Simulation summary

compound & case & observed & theory & remark & top zone-centre optical mode [cm⁻¹] \\
\hline
cubic GaSb & +3% uniaxial strain along [111], other dimensions held & GaSb (F-43m): highest zone-centre phonon = 226 cm⁻¹ (by Raman scattering, on a bulk sample) & rev-vdW-DF2 & without LO-TO splitting & 197 \\